First-principles data

PET-MAD-S 1.6 (machine-learned potential) predicts that FrNa2TaO4 (I-42m) has a volume of 18.9 A^3/atom.
PET-OMat-S+D3(BJ) (machine-learned potential) predicts that YScAl2N4 (No. 12) ((001) in-plane biaxial strain of +3%) has a volume of 10.9 A^3/atom.
HSE06+D3(BJ) predicts that NbSnS2Se2 (No. 164) ((0001) in-plane biaxial strain of +1.2%) has a volume of 21.2 A^3/atom.
WC predicts that ordered Ta0.5Nb0.5As2 (No. 8) (+1.5% [001] uniaxial strain) has a volume of 18.0 A^3/atom.
DFT (PBEsol) gives TiNb3 (No. 129) a volume of 17.3 A^3/atom.
PET-OMat-S (machine-learned potential) gives HfNi2Cu3 (No. 65) a volume of 13.3 A^3/atom.
PET-MAD-S 1.6 (machine-learned potential) predicts that LiAlSe2 (No. 115) has a volume of 22.9 A^3/atom.
N12 gives TiPdGe (No. 189) (+0.5% [11-20] uniaxial strain) a volume of 15.2 A^3/atom. In the lab, unstrained TiPdGe (P-62m) shows a volume of 15.52 Å³/atom (293 K, diffraction).